formula, space group, system, theory, remark, result, expt.
Nb3AlC2, P63/mmc, "neutral Nb vacancy (3-fold site), 48-atom cell, from the pure elements", optB88-vdW, doubtful: it includes the strain energy of another functional's geometry, defect formation energy 3.55 eV, -
LaAgAl3, "I4mm, tetragonal", "Sn atom occupying an Al lattice site (5-fold site), 1 in 27", r²SCAN+D3(BJ), doubtful, substitution energy 0.01 eV, -
Ga4AlP5, "R3m, rhombohedral", "(11-20) face, 5.8 Å film", PET-OMat-S (machine-learned potential), -, surface energy 0.82 J/m2, -
Ga3AsSb2, "P3m1, trigonal", -, r²SCAN+rVV10, doubtful, D(E) averaged from about 0.4 eV below to about 0.4 eV above EF 0.038 states/eV per atom, -
TiTaW2, P-3m1, -, SevenNet-0 (machine-learned potential), -, G_Hill 40.29 GPa; aggregate Young's modulus Y (VRH) 114.1 GPa; stiffness matrix element C11 277.7 GPa; stiffness matrix element C12 203.3 GPa; stiffness matrix element C13 190.4 GPa; stiffness matrix element C33 312.1 GPa, -
Ga8Se5Te2S, -, sheet, MS2, -, electron affinity χ 3.70 eV, -
FeNiB2, "Pmn21, orthorhombic", "(010) face, 5.1 Å film", DFT (PBE), doubtful: it includes the strain energy of another functional's geometry, surface energy 2.40 J/m2, -
Cd2HgS2Se, "P3m1, trigonal", "(11-20) face, 4.3 Å film", WC, -, calculated direct band gap 1.684 eV, -
Ti3WAl8, "Amm2, orthorhombic", -, DFT (r2SCAN), -, D(E) averaged from about 0.4 eV below to about 0.4 eV above EF 0.465 states/eV per atom, -
NaNCO, "R3m, rhombohedral", "(11-20) face, 3.5 Å film", HSE06@PBE, -, calculated energy gap 6.23 eV, -
α-SnSe, "Pnma, orthorhombic", "two-dimensional (2D) nanosheet, 1 layer", rev-vdW-DF2, doubtful, directionally averaged hole effective mass (harmonic mean) 0.125 mₑ, -
SrCd2PSb, "P3m1, trigonal", "(11-20) face, 4.5 Å film", DFT (PBEsol), -, electron affinity χ 3.32 eV, -
TaV2 Laves phase, "Fd-3m, cubic", "neutral interstitial N atom, 24-atom cell", DFT (r2SCAN), -, greatest distance moved by any host atom 0.488 Å, -
α-TiNI, Pmmn, -, DFT-LDA, -, V/N 20.0 Å^3/atom, volume 20.68 Å³/atom (diffraction)
GeSe2, "P-3m1, trigonal", "Cr atom occupying a Ge lattice site, 1 in 9", DFT-LDA, doubtful: it includes the strain energy of another functional's geometry, substitution energy -0.32 eV, -
HgZnS2, "Cm, monoclinic", "neutral S vacancy (next to 3 Hg and 1 Zn), under +0.5% of biaxial strain in the (10-10) plane (on the ordered crystal's own axes), 32-atom cell, from the pure elements", DFT (PBEsol), -, defect formation energy 0.80 eV, -
PdNiGeSi, "Pmn21, orthorhombic", "(100) face, 5.0 Å film", DFT (PBE), -, WF 4.46 eV, -
Al3InAsSb3, "R3m, rhombohedral", "(11-20) face, 13.0 Å film", rev-vdW-DF2, -, electron affinity χ 4.43 eV, -
CsK2RbI2Br2, "I-4m2, tetragonal", -, PBEsol+D3(BJ), -, heat of formation -1.89 eV/atom, -
TaNbC2, R-3m, "(11-20) surface, 6.3 Å film", DFT (r2SCAN), -, D(E) averaged from about 0.2 eV below to about 0.2 eV above EF 0.391 states/eV per atom, -
Cd2Zn3S5, "Cm, monoclinic", "neutral Zn vacancy (site 2 of 3), 30-atom cell", DFT (PBE), "doubtful: the moment doesn't fit the electron count, so bands are partly filled on this k-mesh", net μ_spin per cell 1.755 Bohr magnetons; largest atomic spin magnetic moment 0.212 Bohr magnetons, -
ZrTa5C6, "P-3m1, trigonal", "B atom occupying a C lattice site (site 3 of 3), 16.7% B", optB88-vdW, -, D(E) averaged from about 0.4 eV below to about 0.4 eV above EF 0.308 states/eV per atom, -
α-Si3N4, P31c, "O substituting for N (site 3 of 4), 1 in 16", DFT-LDA, doubtful: it includes the strain energy of another functional's geometry, substitution energy 1.14 eV, -
V3MoO6, "R3, rhombohedral", -, WC, doubtful: the result may owe much to the strain of another method's geometry, D(E) averaged from about 0.4 eV below to about 0.4 eV above EF 0.577 states/eV per atom; spin polarisation of the electronic states near the Fermi level 62.18 %, -